First-principles data

NbMoSi4 in P4/mmm
functional: r²SCAN
heat of formation: -0.4 eV atom⁻¹

Ti2ZnO in P63/mmc
functional: r2SCAN+rVV10
heat of formation: -1.5 eV atom⁻¹

Ti10Ge5Si in I422
functional: r²SCAN
heat of formation: -0.7 eV atom⁻¹

PbBrCl in Pnma
functional: r²SCAN
heat of formation: -1.2 eV atom⁻¹

SrGdTiVO6 in P21
functional: r²SCAN
heat of formation: -3.3 eV atom⁻¹

Mg6CoO8 in Fm-3m
functional: r2SCAN+U
heat of formation: -2.6 eV atom⁻¹

Dy9H11S8 in R-3m
functional: r2SCAN+rVV10
heat of formation: -1.6 eV atom⁻¹

Fe3Ga2Al6 in P-1
functional: r²SCAN
heat of formation: -0.2 eV atom⁻¹

K2HfTe2Cl in P63/mmc
functional: r2SCAN+rVV10
heat of formation: -1.4 eV atom⁻¹

Al2MoO6 in P42/mnm
functional: r²SCAN
heat of formation: -2.7 eV atom⁻¹

Zr5Fe24 in I-43m
functional: r²SCAN
heat of formation: 0.0 eV atom⁻¹

LaFe6Pt2InSb24 in R-3
functional: r²SCAN
heat of formation: -0.2 eV atom⁻¹

Sc3Ti4N8 in R-3m
functional: r²SCAN
heat of formation: -1.9 eV atom⁻¹

Be2AlPN4 in I-4
functional: HSE
heat of formation: -1.2 eV atom⁻¹

WMoTe4 in Cm
functional: r²SCAN
heat of formation: -0.2 eV atom⁻¹

LiBeCr(PO4)2 in P3
functional: r2SCAN+U
heat of formation: -2.6 eV atom⁻¹

KPbAs in Pnma
functional: r2SCAN+rVV10
heat of formation: -0.4 eV atom⁻¹

TlV3O9 in Cc
functional: r2SCAN+rVV10
heat of formation: -2.2 eV atom⁻¹

HfTiO4 in I41/a
functional: r²SCAN
heat of formation: -3.5 eV atom⁻¹
expt.: HfTiO4 (orthorhombic alpha-PbO2 type, disordered, Pbcn): formation enthalpy -2034 kJ/mol (powder, 298 K, oxide-melt solution calorimetry with tabulated oxide enthalpies)

Sr3YO4 in C2/m
functional: r2SCAN+rVV10
heat of formation: -3.1 eV atom⁻¹

Fe3N in C2221
functional: r²SCAN
heat of formation: 0.0 eV atom⁻¹

LiCaNb2O6 in R3
functional: GGA-PBEsol
heat of formation: -2.8 eV atom⁻¹

Mn3P in I4mm
functional: r²SCAN
heat of formation: -0.2 eV atom⁻¹

Sr3Sc2Si3O12 in Ia-3d
functional: r2SCAN0
heat of formation: -3.5 eV atom⁻¹